Computed values

## CaPbTi2O6 (space group Imm2, #44)
rSCAN results
hole mass (harmonic mean over directions): 1.371 m_e

## ordered Ga0.25Al0.75Sb (space group R3m, #160), -0.75% biaxial strain parallel to (0001)
GGA-PBE results
lattice constant a: 4.372 Å
lattice constant c: 43.28 Å
density: 4.433 g/cm³
mean distance to the nearest neighbour: 2.684 Å
shortest distance from Ga to its first shell of neighbours: 2.683 Å
longest distance from Ga to its first shell of neighbours: 2.689 Å

## AlB5N3As3 (space group C2, #5)
HSE06@PBE results
theoretical smallest direct gap: 2.261 eV

## zinc-blende cadmium sulfide
GW (G0W0@PBE) results
theoretical smallest direct gap: 1.928 eV
measured: band gap 2.4 eV (zincblende, 300 K, direct)

## Li2PbSn (space group P4/mmm), -1.5% uniaxial strain along [110]
vdW-DF-cx results
remark: doubtful: the k-mesh, or the interpolation on it, may be too coarse
density of states within about 0.2 eV of the Fermi level: 0.387 states/eV per atom
mean Fermi velocity: 9.866 10⁵ m/s

## TaWSe4 (space group P-6m2, #187), +1.5% biaxial strain parallel to (0001)
GGA-PBE results
theoretical band gap: 0.00 eV

## HgMnSTe (space group P4/mmm, #123), under an applied pressure of 1.5 GPa
PET-OMat-S (machine-learned potential) results
volume: 23.3 Å³ per atom

## LaYAl2O6 (space group P-3m1, #164)
MACE-MPA-0 (machine-learned potential) results
shear modulus (Hill average): 35.55 GPa
Young's modulus (Hill average): 98.75 GPa
elastic constant C11: 149.8 GPa
elastic constant C12: 137.6 GPa
elastic constant C13: 133.7 GPa
elastic constant C33: 268.8 GPa

## Cd7Sn (space group P4/mmm, #123), +4.5% shear deformation between [001] and [100]
SCAN results
density of states within about 0.2 eV of the Fermi level: 0.342 states/eV per atom

## CrPS4, sheet, +0.5% biaxial strain in its plane
GGA-PBEsol results
electron affinity: 5.05 eV

## Cd2HfSnO6 (space group I4/m, #87)
HSE06@PBE results
theoretical band gap: 2.45 eV

## CeRh2P2 (space group P4/nmm, #129)
SCAN results
density of states within about 0.2 eV of the Fermi level: 0.755 states/eV per atom

## TaZr2TiO8 (space group C2/m)
GGA-PBEsol results
energy of formation: -3.18 eV per atom

## pyrochlore cadmium pyroniobate
TPSS results
remark: doubtful
hole mass (harmonic mean over directions): 1.566 m_e

## ZnSiAs2 (zinc silicon arsenide) (space group I-42d, #122), constrained to the CdSiAs2 lattice
LDA results
mean electron mass: 0.03 electron masses

## 2H-gallium antimonide
RPBE results
bulk modulus: 42 GPa
measured: GaSb (zincblende, F-43m): bulk modulus 56 GPa

## ScB2N3 (space group P63/mcm), on the lattice of AlB2N3
HSE results
theoretical band gap: 1.65 eV

## Al2NP (space group R3m, #160), -0.75% biaxial strain parallel to (0001)
GGA-PBE results
lowest optical phonon at the zone centre (negative if imaginary): 151.3 cm⁻¹

## PtNiCu2Al4 (space group Pmmm)
GGA-PBEsol results
remark: doubtful: it includes the strain energy of another functional's geometry
energy of formation: -0.52 eV per atom

## Bi2Te (space group P-3m1), +1.5% biaxial strain in the (0001) plane
LDA results
remark: doubtful
density of states within about 0.4 eV of the Fermi level: 0.541 states/eV per atom

## CdSe (space group Fm-3m), started as Pnma
r²SCAN+D4 results
volume: 22.7 Å³ per atom
measured: CdSe (P63mc): volume 28.05 Å³/atom (diffraction)

## Mo7CrN8 (space group P3m1)
GGA-PBEsol results
density of states within about 0.4 eV of the Fermi level: 0.434 states/eV per atom

## VWMoSi6 (space group Fmm2, #42)
PET-MAD-S 1.6 (machine-learned potential) results
remark: without LO-TO splitting
top optical phonon: 454 cm⁻¹

## Cs6OCl4 (space group R-3c, #167), under uniaxial strain of +1.6% in the [11-20] direction, other dimensions fixed
PBE0@PBE results
theoretical band gap: 4.42 eV

## alarsite (aluminum arsenate)
SevenNet-l3i5 (machine-learned potential) results
volume: 14.5 Å³ per atom
measured: volume 13.68 Å³/atom (diffraction)

## CoSn2 (cobalt distannide) (space group I4/mcm, #140)
r²SCAN results
lowest optical phonon at the zone centre (negative if imaginary): 98.74 cm⁻¹

## wurtzite aluminum arsenide (space group P63mc, #186)
MACE-MPA-0 (machine-learned potential) results
elastic constant C44: 29.13 GPa
Poisson's ratio (Hill average): 0.323
Vickers hardness (empirical estimate): 5.205 GPa
longitudinal speed of sound in a polycrystal: 6.046 km/s
transverse speed of sound in a polycrystal: 3.095 km/s
elastic Debye temperature: 360.3 K
measured: AlAs (F-43m): longitudinal speed of sound 5.7 km/s (approximate, derived from GaAs/AlAs superlattice line frequencies with elastic model, along growth axis, Raman folded acoustic phonons), Debye temperature 416 K (single crystal); AlAs (sphalerite, F-43m): microindentation hardness 500 kgf/mm² (50 g load); AlAs (zincblende, F-43m): Poisson's ratio 0.3

## CaZrO3 (space group Cm)
SevenNet-0 (machine-learned potential) results
volume: 13.5 Å³ per atom
measured: CaZrO3 (Pm-3m): volume 12.99 Å³/atom (diffraction)

## B1 lithium hydride, +1% biaxial strain parallel to (001)
GW (G0W0@PBE) results
theoretical band gap: 4.73 eV

## NaCaIn3P4 (space group P-43m, #215)
MS2 results
remark: doubtful: it includes the strain energy of another functional's geometry
energy of formation: -0.36 eV per atom

## Ge2N2Te, sheet
PW91 results
remark: doubtful
density of states within about 0.2 eV of the Fermi level: 0.562 states/eV per atom

## SnGe2N4 (space group Imma, #74)
PET-OMAD-S (machine-learned potential) results
shear modulus (Hill average): 113.2 GPa
Young's modulus (Hill average): 286.0 GPa
Poisson's ratio (Hill average): 0.263
Vickers hardness (empirical estimate): 17.09 GPa
longitudinal speed of sound in a polycrystal: 7.155 km/s
transverse speed of sound in a polycrystal: 4.055 km/s